Computed values

Measurements on ScYO3 (amorphous) find a band gap of 6.0 eV (film). HSE06 predicts that ScYO3 in R-3 has a computed E$_g$ of 6.29 eV.
HSE06 predicts that Pb$_2$ZrTiO$_6$ in P4mm (-1.2% (001) biaxial strain) has a computed E$_g$ of 2.96 eV.
PBE gives LiBiSn2O6 in R3 (at 8 GPa) a computed E$_g$ of 2.14 eV.
Measurements on unstrained Na2MoO4 (Fd-3m) find an optical gap of 4.57 eV (absorption edge from [F(R)hv]^2 plot, UV-Vis diffuse reflectance). HSE06@PBE predicts that Na2MoO4 in Fd-3m (+1% uniaxial strain along [001]) has a computed E$_g$ of 6.32 eV.
GW (G0W0 from PBE) gives InGaSeTe in R3m a computed E$_g$ of 0.00 eV.
LDA (VWN) gives GaAlAs$_2$ in P3m1 a computed E$_g$ of 0.40 eV.
HSE06@PBE gives MgSnO$_2$ in P2$_1$/m (lattice fixed to that of CdSnO$_2$) a computed E$_g$ of 2.84 eV.
PBE predicts that BaPbPI in Pmm2 (at 1 gigapascals) (remark: doubtful: the gap is so narrow that the bands may be crossed or inverted) has a computed E$_g$ of 0.09 eV.
HSE06 predicts that WPtS2Se2 in C2/m has a computed E$_g$ of 0.00 eV.
rVV10 predicts that YPbPS in P4/mmm (+1.2% (001) biaxial strain) has a computed E$_g$ of 0.00 eV.
Experiment gives Si (adamantine, Fd-3m) a band gap of 1.12 eV (300 K). B3LYP gives 4H-Si in P6$_3$/mmc a computed E$_g$ of 1.83 eV.
MS2 gives Sr$_2$LaNbO$_6$ in P4/mmm a computed E$_g$ of 0.00 eV.
Experiment gives unstrained CuBr (zincblende, F-43m) a band gap of 2.99 eV. PBE+D3(BJ) predicts that γ-CuBr in F$\bar{4}$3m ([111] axis strained uniaxially by +2%) has a computed E$_g$ of 0.95 eV.
PBEsol gives In$_2$GaAlSe$_6$ in R3 (uniaxial strain ∥ [0001]: +3%, transverse dimensions constant) a computed E$_g$ of 0.00 eV.
BLYP gives a sheet of Ge a computed E$_g$ of 0.00 eV.
In the lab, unstrained BN (hexagonal, P63/mmc) shows a band gap of 5.8 eV (298 K). PBE0@PBE predicts that h-BN in P6$_3$/mmc ([11$\bar{2}$0] axis strained uniaxially by -3%) (remark: doubtful: the step to a band edge, which was taken from another method's bands, may not hold here) has a computed E$_g$ of 5.58 eV.
As measured, CoAs2 (P21/c) has a band gap of 0.35 eV (thermal gap, approximate). PBEsol gives CoAs$_2$ in P2$_1$/c a computed E$_g$ of 0.15 eV.
PBEsol predicts that WPt in P4/mmm has a computed E$_g$ of 0.00 eV.
PBEsol gives TiTaNb$_2$N$_4$ in P3m1 (-3% (0001) biaxial strain) a computed E$_g$ of 0.00 eV.
PBEsol+D3(BJ) predicts that Cd$_4$ZnSe$_5$ in I$\bar{4}$m2 has a computed E$_g$ of 0.77 eV.
HSE06 gives a 2D sheet of HfZrSnS$_6$ (biaxial strain ε$_∥$ = -1.2%) a computed E$_g$ of 1.53 eV.
LDA predicts that TiReS$_4$ in P$\bar{6}$m2 (lattice fixed to that of TiReSe$_4$) has a computed E$_g$ of 0.00 eV.
PBE0@PBE predicts that AlTaO$_4$ in P$\bar{1}$ (ordered P$\bar{1}$ structure with 53% unlike-atom pairs) has a computed E$_g$ of 6.27 eV.
WC gives Ni2GeSi in Pmn21 (+1.5% biaxial strain in the (001) plane) a computed E$_g$ of 0.00 eV.
PBEsol gives Ba$_2$LiScO$_4$ in P4/mmm (ε$_{biax}$ = +1% in the (001) plane, all other strains zero) a computed E$_g$ of 1.77 eV.
PBEsol predicts that SbAlPAs in Pmn2$_1$ has a computed E$_g$ of 0.00 eV.
PBE+D3(BJ) predicts that CdGeI$_4$ in Pm ([010] axis strained uniaxially by -1.5%) has a computed E$_g$ of 1.73 eV.
HSE06@PBE gives soda niter (NaNO$_3$) (+1.2% (0001) biaxial strain) a computed E$_g$ of 5.21 eV.
In the lab, SrZn2Sb2 (P-3m1) at ambient pressure shows a band gap of 0.27 eV (polycrystal, thermal gap from the Seebeck maximum). r2SCAN gives SrZn2Sb2 in P-3m1 (at 2 GPa) (remark: doubtful: so small a gap may close between the k-points) a computed E$_g$ of 0.05 eV.
Experimentally, YCuO2 (phase not stated) has an optical gap of 3.5 eV. HSE06+D3(BJ)-ATM predicts that hexagonal delafossite YCuO$_2$ has a computed E$_g$ of 4.02 eV.
As measured, unstrained AuCu3 (Pm-3m) has a band gap of 0 eV (a metal, no gap). PBEsol predicts that L12 AuCu3 in Pm-3m (-1.6% biaxial strain in the (001) plane) has a computed E$_g$ of 0.00 eV.
Experiment gives unstrained NaCl (phase not stated) a band gap of 9.0 eV (84 K). HSE06+D3(BJ) gives NaCl (lattice fixed to that of NaBr) a computed E$_g$ of 5.76 eV.